DFT results

[PBE+rVV10L] WC-type molybdenum mononitride (#187), (112̄0) facet, t_film = 8.6 Å: calculated energy band gap = 0.00 eV; vs observed: bulk MoN (P63mc): band gap 0 eV (a metal, no gap)
[DFT (LDA)] trigonal GeSe₂ (germanium diselenide) (#164), Cr at the Ge position, 1 in every 9 substituted (remark: doubtful: it includes the strain energy of another functional's geometry): ΔE_sub = -0.32 eV